Calculated properties

DFT (r2SCAN) predicts that K2Li2TiTe4 (space group C222) has a ρ of 3.591 g/cm3, an average nearest-neighbor distance of 2.894 angstrom, a lattice constant a of 6.505 angstrom, a b-axis lattice constant of 14.26 angstrom, a lattice parameter c of 6.483 angstrom and a mean bond length between the Ti site and its 4 nearest neighbours of 2.612 angstrom.
MS1 gives KMgVO4 (space group Cmcm, no. 63) a m_h* (harmonic average over directions) of 2.194 m_e.
vdW-DF-cx predicts that WOBr2I2 (space group C2/m, no. 12) has a density of states within about 0.2 eV of the Fermi energy of 0.124 states/eV per atom, a G_Hill of 18.83 GPa, an aggregate Young's modulus Y (VRH) of 46.12 GPa and a Poisson's ratio ν_H in the Hill approximation of 0.225.
HISS gives MnFeZn4 (space group P4/mmm, no. 123) a magnetic moment of 1.19 μB/atom.
When CaCN2 (R-3m) is measured, the volume is 14.54 Å³/atom (diffraction). DFT (PBEsol) predicts that CaCN2 (space group R-3m, no. 166) (remark: doubtful: it relaxed to a cell whose proportions differ from the given one's by over 8%) has an atomic volume of 14.3 Å³ per atom.
DFT (PBEsol) gives Sr2PtAgN (space group P4/mmm) (remark: without LO-TO splitting) a maximum zone-center phonon frequency (no LO-TO splitting) of 796 cm^-1.
EAM (force field) gives PdAu (space group P-3m1, no. 164) an atomic volume of 15.9 Å³ per atom.
DFT (PBEsol) predicts that CaTaNbO6 (space group Cm, no. 8) has a θ_D^el of 424.1 K.
r²SCAN+D3(BJ) predicts that HfPt2S6 (space group C2/m, no. 12) (remark: doubtful) has a m_e* of 0.81 m_e.
DFT (r2SCAN) gives ordered W0.5Mo0.5SiC2 (space group P3m1, no. 156) (-1% [0001] uniaxial strain) an atomic volume of 11.4 Å³ per atom.
DFT (r2SCAN) predicts that NbAl5 (space group Amm2, no. 38) has a density of states within about 0.2 eV of the Fermi energy of 0.359 states/eV per atom, a Drude ħω_p (rms average over x, y and z) of 5.265 eV and a direction-averaged resistivity scaling figure of merit (ρ_0λ) of 14.39 10⁻¹⁶ Ω m².
r²SCAN+D3(BJ) predicts that Mg3AlGaSe6 (space group R3m, no. 160) (-1.5% [1-100] uniaxial strain) has an E_strained − E_unstrained of 0.891 meV/atom and a uniaxial stress (+ tensile, − compressive) of -0.800 GPa.